Calculated properties

At the HSE06 hybrid DFT level, NbCr2 (space group I4_1/amd, tetragonal) shows a calculated band-gap energy of 0.00 eV.
At the r2SCAN meta-GGA level, ordered AlP0.75As0.25 (space group Amm2, orthorhombic) shows a calculated band-gap energy of 1.67 eV.
At the HSEsol level, Ca2ZnNi2 (space group Immm, orthorhombic) (-0.8% biaxial strain in the (100) plane) shows a calculated band-gap energy of 0.00 eV.
At the r2SCAN meta-GGA level, Cu2GeS3 (space group Imm2) (-2.25% uniaxial strain along [010], other dimensions held) shows a calculated band-gap energy of 0.00 eV. In experiments on unstrained Cu2GeS3 (Cc), the band gap is 1.59 eV (exciton photoluminescence).
According to HSE06 hybrid DFT, wurtzite GaN (space group P6_3mc, hexagonal) (+2.4% uniaxial strain along [1-100], other dimensions held) has a calculated band-gap energy of 2.97 eV. In experiments on unstrained GaN (hexagonal, P63mc), the band gap is 3.4 eV.
At the optB86b-vdW level, KNaIn2Si2 (space group P4mm) shows a calculated band-gap energy of 0.00 eV.
According to LC-ωPBE, Cd2HfSnO6 (space group R3, rhombohedral) (-3% biaxial strain in the (0001) plane) has a calculated band-gap energy of 9.29 eV.
According to HSE06 hybrid DFT, Ca2Zn3Se4Te (space group R3m, rhombohedral) has a calculated band-gap energy of 1.48 eV.
At the HISS level, KLiCu2Br4 (space group I222) (+1% uniaxial strain along [010]) shows a calculated band-gap energy of 4.06 eV.
At the sX-LDA level, MgC2 (space group P42/mnm) (+1.6% biaxial strain in the (110) plane, other dimensions held) shows a calculated band-gap energy of 3.50 eV.
According to HSE06 hybrid DFT, zinc blende ZnO (+1.12% shear strain between [001] and [110]) has a calculated band-gap energy of 2.21 eV. When unstrained ZnO (zinc blende, F-43m) is measured, the band gap is 3.27 eV.
According to HSE06 hybrid DFT, ZnGeS2 (space group R3m) has a calculated band-gap energy of 1.83 eV.
At the DFT-LDA level, BeO (space group P6_3/m, hexagonal) shows a calculated band-gap energy of 6.39 eV. Experiment gives BeO (wurtzite, P63mc) a band gap of 10.6 eV.
At the HSE06 hybrid DFT level, NbIrP (space group P-62m) shows a calculated band-gap energy of 0.00 eV.
According to HSE06 hybrid DFT, LiScSn2O6 (space group R3, rhombohedral) (+2.4% uniaxial strain along [0001], other dimensions held) has a calculated band-gap energy of 4.17 eV.
At the TM level, Zr2Pt2GaSb (space group I-42d, tetragonal) (+2.4% uniaxial strain along [110], other dimensions held) shows a calculated band-gap energy of 0.88 eV.
At the LAK level, PbRuTeO6 (space group P312, trigonal) (-2% biaxial strain in the (0001) plane) shows a calculated band-gap energy of 0.47 eV.
According to HISS, CoSnSi (space group P2_1/m, monoclinic) has a calculated band-gap energy of 0.00 eV.
According to HSE03, TaIrAl (space group I4mm, tetragonal) has a calculated band-gap energy of 0.00 eV.
At the HSE06@PBE level, B3N2P (space group I-4m2) (+3% uniaxial strain along [100]) shows a calculated band-gap energy of 2.11 eV.
At the B1WC level, Au2HgSiS3Se (space group Cm, monoclinic) shows a calculated band-gap energy of 1.44 eV.
According to r²SCAN+D3(BJ)-ATM, BiTeF (space group P6_3mc, hexagonal) has a calculated band-gap energy of 1.33 eV.
At the HSE06 hybrid DFT level, Rb2MgCdF6 (space group Fm-3m, cubic) (+0.75% biaxial strain in the (001) plane) shows a calculated band-gap energy of 7.32 eV.
According to HSE06 hybrid DFT, Ba2ScAlO5 (space group Imma) has a calculated band-gap energy of 4.73 eV.
At the HSE06 hybrid DFT level, CuInTeS (space group Cc, monoclinic) shows a calculated band-gap energy of 1.06 eV.
At the HSE06 hybrid DFT level, BaSr3Ag4P2As2 (space group Cm, monoclinic) shows a calculated band-gap energy of 0.64 eV.
According to optB86b-vdW, ZrTiNbPd (space group Cmm2) has a calculated band-gap energy of 0.00 eV.
According to HISS, MgRh3B (space group Amm2, orthorhombic) has a calculated band-gap energy of 0.00 eV.
According to HSEsol, Al2SSe2 (space group Cm, monoclinic) (on the lattice of Ga2SSe2) has a calculated band-gap energy of 2.18 eV.
According to HSE06 hybrid DFT, YScB4 (space group Immm, orthorhombic) has a calculated band-gap energy of 0.00 eV.
According to DD-r²SCANH, LiCuSe (space group F-43m, cubic) (on the lattice of LiCuS) has a calculated band-gap energy of 2.22 eV.
At the DFT-LDA level, GaAlB2N4 (space group R3m, rhombohedral) (at 5 GPa) shows a calculated band-gap energy of 2.64 eV.